Simulation summary

Formula; Symmetry; System; Functional; Remark; Result; experiment
tetragonal BaCu₂O₂; I4₁/amd; on the lattice of SrCu2O2; HSE06; doubtful: two programs disagree under PBEsol; calculated bandgap 2.59 eV; -
trigonal Ga₇AlSe₅S₃; P3m1; +2.25% shear strain between [1-100] and [11-20]; r²SCAN+D3(BJ); -; "hole conductivity effective mass (directional harmonic mean) 0.424 mₑ; total energy per atom referenced to zero strain 1.452 meV/atom; shear stress 0.917 GPa"; -
monoclinic GaBr₂I; C2/m; at 6 GPa; rev-vdW-DF2; -; calculated smallest direct gap 1.894 eV; -
tetragonal Cr₂Pt₃; I4/mmm; -; r²SCAN; doubtful: it relaxed to a cell whose proportions differ from the given one's by over 8%; ΔHf -0.26 eV atom⁻¹; -
trigonal SrTaAsO₆; P312; -; BLYP; -; calculated smallest direct gap 2.734 eV; -
C7H6ClNO4S; P-1; -; rVV10; -; "unit cell dimension a 6.915 angstrom; lattice constant b 8.121 angstrom; lattice parameter c 8.636 angstrom; ρ 1.810 g/cc; ⟨dNN⟩ 1.248 angstrom; shortest H nearest-neighbour distance 1.088 angstrom"; a = 6.975, b = 8.231, c = 8.789 Å (298 K, on the paper's own axes)
CoMn2TiO6; R3; -; PBEsol; without LO-TO splitting; highest-frequency Γ mode without LO–TO splitting 608 cm^-1; -
orthorhombic ScGeTe₄; Cmc2₁; -; rev-vdW-DF2; -; mean atomic volume 29.2 A^3/atom; -
tetragonal WNi₂Si₂; I4/mmm; -; SevenNet-l3i5 (machine-learned potential); doubtful: the cell is unstable against strain in DFT; "elastic stiffness c11 174.5 GPa; elastic stiffness c12 344.0 GPa; elastic stiffness c13 195.4 GPa; elastic stiffness c33 342.6 GPa; elastic stiffness c44 3.48 GPa"; -
triclinic C₁₁H₂₀N₂O₃; P1; at 2 GPa; HSE06+D3(BJ); doubtful; hole conductivity effective mass (directional harmonic mean) 3.863 mₑ; -
tetragonal Al₂Cu; I4/mmm; -; PBEsol; -; bulk modulus K 105 GPa; Al2Cu (I4/mcm): bulk modulus 117 GPa (powder, equation of state fit)
rhombohedral WSiC₂; R3m; +1.6% uniaxial strain along [1-100]; r²SCAN; -; "electronic DOS in a window of about ±0.2 eV centered on the Fermi energy 0.388 states/eV per atom; average Fermi velocity 3.478 10⁵ m/s; total energy per atom referenced to zero strain 3.280 meV/atom; σ (uniaxial, tension positive) 5.755 GPa"; -